First-principles data

| Crystal | Space group | System | experimental value | Functional | Result |
|---|---|---|---|---|---|
| Ni2MnS3 | P63/mmc | - | - | r²SCAN | modulus of rigidity 53 GPa; Young modulus 135 GPa |
| Sc2Mg12N3 | P-3m1 | spin-orbit: if heavy | - | r²SCAN | phonon-limited resistivity at 300 K along the most conductive direction (r2SCAN, with any spin-orbit correction) 8.97 μΩ cm; ratio of worst-direction to best-direction resistivity in r2SCAN, after any SOC correction 112.91; ρ_ph(77 K) from Ziman's formula (r2SCAN, with any SOC correction) 1.58 μΩ cm; phonon-limited TCR at 300 K (r2SCAN, including any SOC correction) 0.383 % per K; Drude momentum relaxation time of electrons at 300 K in r2SCAN, with any spin-orbit coupling correction included 20.5 fs; plasma frequency (r2SCAN, with any SOC correction) 4.22 eV |
| ZnAlNOF6 | C2/m | (021) surface | - | r²SCAN | surface energy γ 0.51 J/m2 |
| Mg3BiSb5 | I212121 | temperature: 300 | - | Boltzmann equation in PET-MAD, on a structure that the potential relaxed and DFT didn't | mean phonon thermal conductivity κ_ph at 300 K from the Peierls-Boltzmann equation with a learned interatomic potential 2.16 W/(m·K); MLIP-BTE lattice thermal conductivity κ_L in the best-conducting direction at 300 K 2.27 W/(m·K); smallest principal value of the MLIP-based BTE lattice thermal conductivity tensor at 300 K 2.07 W/(m·K); max-to-min anisotropy ratio of the phonon thermal conductivity at 300 K from BTE calculations with a machine-learned force field 1.09; direction-averaged LTC in the isotopically pure limit at 300 K (MLP-based phonon BTE) 2.18 W/(m·K); mean ratio of phonon linewidth to phonon frequency at 300 K from the Boltzmann equation with MLIP force constants 1.16 % |
| NaGdTaNbO7 | Imma | (010) surface | - | r²SCAN | surface energy γ 1.29 J/m2 |
| LiHf4TiCo5Sb4Te2 | P3m1 | temperature: 300 | - | Boltzmann equation in PET-MAD, on a structure that the potential relaxed and DFT didn't | mean phonon thermal conductivity κ_ph at 300 K from the Peierls-Boltzmann equation with a learned interatomic potential 3.38 W/(m·K); MLIP-BTE lattice thermal conductivity κ_L in the best-conducting direction at 300 K 4.76 W/(m·K); smallest principal value of the MLIP-based BTE lattice thermal conductivity tensor at 300 K 0.63 W/(m·K); max-to-min anisotropy ratio of the phonon thermal conductivity at 300 K from BTE calculations with a machine-learned force field 7.52; direction-averaged LTC in the isotopically pure limit at 300 K (MLP-based phonon BTE) 3.42 W/(m·K); mean ratio of phonon linewidth to phonon frequency at 300 K from the Boltzmann equation with MLIP force constants 1.75 % |
| Ca2V2O7 (calcium pyrovanadate) | P-1 | - | - | DD-r²SCANH | difference between the lowest direct and fundamental band gaps (E_dir − E_g) in DD-r2SCANH 0.03 eV |
| ThBiSb | Pnma | - | - | r²SCAN+rVV10 | volume per atom 30.8 Å^3/atom |
| CsFeF6 | Cmmm | (131) surface | - | r²SCAN+U | surface energy γ 0.12 J/m2 |
| Cs2NaAs3O9 | P21/c | - | - | Boltzmann equation in r²SCAN | mean phonon Γ/ω at 300 K (r2SCAN BTE) 23.40 % |
| GeSiS3 | P21/c | - | - | Boltzmann equation in r²SCAN+rVV10 | coherence fraction κ_C/(κ_P + κ_C) at 300 K from r2SCAN BTE calculations 7.08 %; κ_L,max/κ_L,min at 300 K (r2SCAN, BTE) 3.43; smallest principal value of the lattice thermal conductivity tensor at 300 K from the Boltzmann transport equation with r²SCAN 1.00 W/(m·K); mean phonon Γ/ω at 300 K (r2SCAN BTE) 2.15 %; direction-averaged lattice thermal conductivity κ_L at 300 K from dispersion-corrected r2SCAN 1.8 W/(m·K) |
| La2CuO4 | Cmce | - | - | r²SCAN+U | formation energy -2.92 eV atom⁻¹ |
| CuPd3O4 | Pmna | temperature: 300 | - | Boltzmann equation in PET-MAD, on a structure that the potential relaxed and DFT didn't | mean phonon thermal conductivity κ_ph at 300 K from the Peierls-Boltzmann equation with a learned interatomic potential 36.41 W/(m·K); MLIP-BTE lattice thermal conductivity κ_L in the best-conducting direction at 300 K 40.01 W/(m·K); smallest principal value of the MLIP-based BTE lattice thermal conductivity tensor at 300 K 31.09 W/(m·K); max-to-min anisotropy ratio of the phonon thermal conductivity at 300 K from BTE calculations with a machine-learned force field 1.29; direction-averaged LTC in the isotopically pure limit at 300 K (MLP-based phonon BTE) 38.57 W/(m·K); mean ratio of phonon linewidth to phonon frequency at 300 K from the Boltzmann equation with MLIP force constants 0.71 % |
| ThCN | C2/m | - | - | r²SCAN | magnetization M 0.00 μB per atom |
| SiO2 (silicon dioxide) | C2/m | - | volume = 19.52 Å³/atom (340 K, diffraction) | r²SCAN | volume per atom 19.8 Å^3/atom |
| Cs2AgIn3Te6 | C2/c | temperature: 300 | - | r²SCAN+rVV10 | maximum directional lattice thermal conductivity at 300 K from the Boltzmann transport equation with r2SCAN 0.25 W/(m·K); isotope-pure κ_ph at T = 300 K, averaged over directions (BTE, r2SCAN) 0.24 W/(m·K); Γ_4ph/Γ_total of heat-carrying phonons at 300 K (r2SCAN, BTE) 36.2 %; Λ_50 at 300 K (phonon BTE, r2SCAN) 2.1 nm; BTE-calculated LTC along the a axis at 300 K using r2SCAN 0.25 W/(m·K); b-axis κ_l at T = 300 K obtained by solving the BTE with the r²SCAN functional 0.25 W/(m·K) |
| MgInGaTe2Se2 | R3m | - | - | r²SCAN+rVV10 | formation energy -0.78 eV atom⁻¹ |
| CrFe3Si4 | Im-3m | - | - | r²SCAN | ρ 6.57 g cm⁻³; E_compound − E_competing phases 99 meV atom⁻¹; cohesive energy E_c 4.69 eV atom⁻¹; electronic density of states at the Fermi level N(E_F) 0.44 per eV per atom |
| Nb2V4O9 | P3c1 | - | - | r²SCAN+U | ρ 5.37 g cm⁻³; E_compound − E_competing phases 12 meV atom⁻¹ |
| Na6BeO4 | P63mc | - | - | r²SCAN | optical dielectric constant calculated with r2SCAN 2.83 |
| BN (boron nitride) | F-43m | temperature: 300, grain: 20 | thermal conductivity = 6 W/(cm K) (cubic, 300 K) | HSE | HSE06 BTE lattice thermal conductivity κ_L in the best-conducting direction at 300 K 971.21 W/(m·K); HSE06-BTE average κ_lat at 300 K with no isotope scattering 2141.61 W/(m·K); fraction of the scattering of heat-carrying phonons arising from four-phonon (4ph) processes in an HSE06 Boltzmann transport calculation at 300 K 0.5 %; thermal-conductivity-weighted median phonon mean free path at 300 K from HSE06 BTE calculations 383.3 nm; lattice thermal conductivity along the a axis at 300 K from the Boltzmann transport equation with HSE06 971.21 W/(m·K); HSE06 phonon thermal conductivity in the b direction at 300 K from Boltzmann transport theory 971.21 W/(m·K) |
| AlVO3 | R3c | - | - | r²SCAN+U | ρ 4.48 g cm⁻³; E_compound − E_competing phases 42 meV atom⁻¹ |
| TaCoGe | F-43m | - | - | r²SCAN | magnetization M 0.00 μB per atom |
| Al3S4 | Fd-3m | - | - | r²SCAN | bulk modulus B 91 GPa |